chromium(II) iodide (Cmc21, #36) by PET-OMat-S+D3(BJ) (machine-learned potential) → volume 31.8 Å³ per atom [measured: volume 33.43 Å³/atom (diffraction)]
rock-salt PbTe (Fm-3m) by GFN1-xTB (tight binding) → volume 30.1 Å³ per atom [measured: volume 33.73 Å³/atom (diffraction)]
Ge3Si3N8 (C2, #5) by PET-MAD-S 1.6+D3(BJ) (machine-learned potential) → volume 10.3 Å³ per atom
Ga3In2As5 (R3m, #160) by MACE-MPA-0 (machine-learned potential) → volume 26.2 Å³ per atom
MoWP2O10 (P4mm) by r²SCAN → volume 11.5 Å³ per atom
Co3FeMn2P3 (Amm2, #38) by GGA-PBEsol → volume 10.7 Å³ per atom
boron nitride (Fmm2, #42) by rev-vdW-DF2 → volume 9.0 Å³ per atom [measured: BN (F-43m): volume 5.91 Å³/atom (diffraction)]
black orthorhombic cesium lead iodide by PET-OMAD-S (machine-learned potential) → volume 43.5 Å³ per atom [measured: volume 44.51 Å³/atom (295 K, diffraction)]
Al2AsPO8 (I-4) by GGA-PBE → volume 16.5 Å³ per atom
Sn3CaSe3S (Pm-3m, #221) by GGA-PBEsol → volume 25.5 Å³ per atom
AlInP2 (P3m1, #156) by GFN1-xTB (tight binding) → volume 23.8 Å³ per atom
ThAg2 (P6/mmm) by PET-OMat-S (machine-learned potential) → volume 23.2 Å³ per atom [measured: volume 22.65 Å³/atom (diffraction)]